Simulation summary

[GGA-PBEsol] tetragonal Ti₅Co (P4/mmm): lowest zone-center optical phonon frequency (negative if imaginary) = 99.75 cm^-1
[OFR2] tetragonal Cu₂HgSiSe₄ (I-42m), -3% (001) biaxial strain: calculated energy band gap = 0.22 eV
[HSE] monoclinic ordered BeHg₂Te₀.₅Se₂.₅ (Cm), -3% (001) biaxial strain: lattice constant a = 7.011 Å, length of lattice vector b = 11.99 Å, length of lattice vector c = 6.968 Å, calculated density = 7.615 g/cc, nearest-neighbor distance averaged over all atoms = 2.356 Å, shortest Te–neighbor distance in the first coordination shell = 2.408 Å
[evGW0@r²SCAN] triclinic CuPS₄ (P-1): calculated energy band gap = 2.36 eV
[GGA-PBEsol] rhombohedral ordered Na₀.₅Cs₀.₅CaCl₃ (R3): cell volume per atom = 28.8 A^3/atom
[r²SCAN] monoclinic ordered AgScS₁.₅Se₀.₅ (C2): calculated density = 3.994 g/cc, nearest-neighbor distance averaged over all atoms = 2.489 Å, lattice constant a = 13.07 Å, length of lattice vector b = 5.862 Å, length of lattice vector c = 5.821 Å, conventional unit cell angle β = 116.3 deg
[GGA-PBEsol] orthorhombic PtGeSi (Imm2): cell volume per atom = 15.8 A^3/atom
[r²SCAN] monoclinic ZrO₂ (P2₁/c) (remark: without LO-TO splitting): highest optical phonon frequency at Γ = 749 cm^-1 [expt.: highest zone-centre phonon = 753 cm⁻¹ (monoclinic, powder, Raman spectroscopy)]
[r²SCAN] monoclinic ordered Sn₀.₁₂₅Si₀.₈₇₅ (Cm): calculated minimum vertical band gap = 0.729 eV
[r²SCAN+rVV10] kesterite Cu₂ZnGeS₄, +1% (100) biaxial strain: energy difference ΔE with respect to the unstrained lattice = 1.137 meV/atom, average of the two in-plane principal stresses (tension taken as positive) = 0.995 GPa
[MS-PBEl] ZrZnAl2 (P4/mmm), at 1.5 GPa: near-Fermi-level density of states (DOS, window half-width ≈ 0.2 eV) = 0.242 states/eV per atom, average v_F = 8.471 10⁵ m/s
[DD-r²SCANH] monoclinic PoSe₂ (C2/m): calculated minimum vertical band gap = 1.418 eV
[HSE12] HfSnSe4 (P-3m1), 1 + 1 superlattice: calculated energy band gap = 1.37 eV
[PBE0] rhombohedral YCrF₆ (R-3), -1.5% (0001) biaxial strain: highest spin magnetic moment among all atomic sites = 2.576 μB, energy difference ΔE with respect to the unstrained lattice = 0.839 meV/atom, average of the two in-plane principal stresses (tension taken as positive) = -0.376 GPa
[Stillinger-Weber (force field)] Cd3Hg3Se2Te4 (Cm), +1.2% uniaxial strain along [010]: cell volume per atom = 31.8 A^3/atom
[HISS+SOC] YCu2As2 (P-3m1): near-Fermi-level density of states (DOS, window half-width ≈ 0.2 eV) = 0.346 states/eV per atom